Computed values

| formula | space group | case | method | remark | net moment [μB/atom] | experimental value |
|---|---|---|---|---|---|---|
| Rh₃Ru₅ | Im3̄m | - | r²SCAN+rVV10 | - | 1.2 | - |
| Fe2PBr | R-3m | - | revTPSS | - | 0.5 | - |
| LiAlMnO4 | Pnma | - | r2SCAN | - | 0.4 | - |
| Cr2IBr5 | - | sheet, -2% biaxial strain in its plane | PBE | - | 0.8 | - |
| Mn3Co2Ni | P4/mmm | - | PW91 | - | 2.1 | - |
| rhombohedral bismuth ferrite | R3c | +2% biaxial strain in the (0001) plane | PBE | - | 0.0 | BiFeO3 (perovskite): saturation moment per atom 0.01 μB (in a saturating field, 5 K, weak ferromagnetism of canted antiferromagnet, epitaxial film, SQUID magnetometry) |
| Cu₅Co₃Ru₂ | P6̄m2 | - | PBEsol | - | 0.4 | - |
| SnVSe₄ | P2/m | - | LDA | - | 0.1 | - |
| Sn₂Co₃S₂ | R3̄m | +1% biaxial strain in the (0001) plane, other dimensions held | PBE+rVV10L+U | - | 0.4 | unstrained Sn2Co3S2 (shandite, R-3m): saturation moment per atom 0.12 μB (single crystal, 5 K, VSM hysteresis loop with fit) |
| L10 PdCo | - | spins alternating (001) planes | PBE | - | 0.0 | PdCo (phase not stated): saturation moment per atom 1.16 μB |
| NiNaOF₂ | P1̄ | - | PBE+U | - | 0.0 | - |
| CoPtNi | Imm2 | -2% biaxial strain in the (001) plane | LDA | - | 0.9 | - |
| nickel | I4/mmm | - | PBEsol | - | 0.0 | Ni (fcc, Fm-3m): saturation moment per atom 0.6 μB |
| TiZrCr₂N₄ | Pmm2 | - | PBEsol | - | 0.5 | - |
| Mg4Ni6SbO12 | P1 | - | r2SCAN | - | 0.0 | - |
| PbPd₂V | Fm3̄m | - | PBE | not the ground state; doubtful | 0.6 | - |
| Mn₃Ca₂Sr₂F₁₄ | P6̄2m | - | PBE+U | - | 0.2 | - |
| Cu2HgSnO4 | I-42m | - | PBEsol | - | 0.0 | - |
| V₃CoCaO₁₀ | P1̄ | - | r2SCAN | - | 0.0 | - |
| rutile-type cobalt(II) fluoride | - | -3.6% biaxial strain in the (001) plane, other dimensions held | PBEsol+U | - | 0.0 | - |
| CoFeB₂ | Pmn2₁ | - | r2SCAN | - | 0.3 | - |
| SrFe2Mn2O8 | R-3 | - | r2SCAN | - | 0.0 | - |
| LiFeZr2F11 | C2/m | - | PBE+U | - | 0.3 | - |
| Co₂Pd₃CrO₆ | C2/m | +1.5% biaxial strain in the (001) plane, other dimensions held | PBEsol | - | 0.2 | - |